First-principles data

Crystal & Symmetry & Case & Functional & Remark & Result & measured \\
\hline
triclinic Ba$_{12}$MoSn$_{4}$P$_{10}$Cl & P1, triclinic & - & r²SCAN+rVV10 & - & magnetic moment per atom 0.00 μB per atom & - \\
W4Al3B4 & Immm & - & DFT (r2SCAN) & - & bulk elastic modulus 257 GPa & - \\
monoclinic GaNb$_{3}$O$_{9}$ & Pc, monoclinic & - & DFT (r2SCAN) & - & crystallographic density D$_{x}$ 5.37 g/cm³; cohesive energy per atom 6.33 eV atom⁻¹ & - \\
rhombohedral LaCu$_{31}$O$_{48}$ & R3, rhombohedral & - & r²SCAN+U & - & maximum atomic magnetic moment μ$_{max}$ 0.89 Bohr magnetons; magnetisation μ$_{0M}$ 0.03 T & - \\
trigonal AsTe$_{3}$ & P321, trigonal & - & r²SCAN+rVV10 & - & magnetic moment per atom 0.00 μB per atom & - \\
trigonal KSb$_{3}$O$_{8}$ & P-3m1, trigonal & - & hybrid DFT (HSE06) & - & average volume per atom 16.1 Å^3/atom & - \\
monoclinic Ag$_{2}$AlTe$_{3}$ (11-1) surface & Cc, monoclinic & - & DFT (r2SCAN) & - & surface energy 0.30 J m-2 & - \\
KAcS2 & R-3m & carriers: electrons & HSE06 with spin-orbit coupling where it matters, at 300 K & - & m*$_{DOS}$,e (HSE06) 1.43 m0 & - \\
orthorhombic V$_{3}$O$_{7}$ (trivanadium heptaoxide) & Pbca, orthorhombic & - & r²SCAN+U & - & maximum atomic magnetic moment μ$_{max}$ 0.74 Bohr magnetons; magnetisation μ$_{0M}$ 0.00 T; energy change from FM to the most stable non-FM ordering -5 meV per magnetic atom & - \\
triclinic AgWO$_{4}$ & P-1, triclinic & - & hybrid DFT (HSE06) & - & theoretical E$_{g}$ (direct) 1.96 eV & - \\
rhombohedral CaThSb$_{2}$ (10-14) surface & R-3m, rhombohedral & - & DFT (r2SCAN) & - & ionization energy 4.24 eV & - \\
rhombohedral MgIn$_{10}$Se$_{10}$S$_{6}$ & R3m, rhombohedral & - & DFT (r2SCAN) & - & theoretical energy gap 0.55 eV & - \\
tetragonal TlGaTe$_{2}$ (thallium gallium ditelluride) & I4/mcm, tetragonal & - & HSE06 with spin-orbit coupling & - & theoretical energy gap 0.72 eV & band gap 0.84 eV (thermal gap from electrical transport) \\
HfTaN3 & Ibca & - & DFT (r2SCAN) & - & bulk elastic modulus 265 GPa & - \\
triclinic Sr$_{7}$LaFeNb$_{15}$O$_{48}$ & P1, triclinic & - & DFT (r2SCAN) & - & bulk elastic modulus 126 GPa & - \\
hexagonal Mg$_{2}$Zr$_{3}$Sb$_{3}$ & P6$_{3}$/mcm, hexagonal & face: (0 0 1) & r²SCAN+rVV10, with faces that a learned potential relaxed and DFT didn't & - & 5 nm particle formation energy from slabs optimized with a machine learning potential rather than DFT -0.333 eV atom⁻¹ & - \\
tetragonal Fe$_{5}$Pt$_{4}$Au (001) surface & P4/mmm, tetragonal & - & DFT (r2SCAN) & - & surface energy 1.54 J m-2 & - \\
orthorhombic PbCuO$_{2}$ & Imma, orthorhombic & - & r²SCAN+U & - & maximum atomic magnetic moment μ$_{max}$ 0.62 Bohr magnetons; magnetisation μ$_{0M}$ 0.00 T; energy change from FM to the most stable non-FM ordering -62 meV per magnetic atom & - \\
RbHfAsS & P21/c & - & DFT (r2SCAN) & - & elastic shear modulus 34 GPa; Young's modulus 83 GPa & - \\
trigonal V$_{2}$S$_{5}$ (vanadium(V) sulfide) & P-3m1, trigonal & - & r²SCAN+rVV10 & - & magnetic moment per atom 0.15 μB per atom & - \\
monoclinic NbTeCl & C2/m, monoclinic & - & r²SCAN+D4 & - & crystallographic density D$_{x}$ 5.68 g/cm³; signed distance to the hull of all other phases (positive above) 12 meV/atom; density of states at the Fermi energy 0.13 per eV per atom & - \\
Ho2InGe2 & P4/mbm & - & DFT (r2SCAN) & - & elastic shear modulus 34 GPa; Young's modulus 88 GPa & - \\
tetragonal TiGaGe & P4/nmm, tetragonal & - & DFT (r2SCAN) & the magnetic order is undecided & maximum atomic magnetic moment μ$_{max}$ 0.20 Bohr magnetons; magnetisation μ$_{0M}$ 0.06 T; magnitude of the spin polarisation of the Fermi-level density of states 19 %; energy change from FM to the most stable non-FM ordering 2 meV per magnetic atom & - \\
rhombohedral Bi$_{4}$PtTe$_{3}$ & R-3m, rhombohedral & - & r²SCAN+D4 & - & bulk elastic modulus 36 GPa & - \\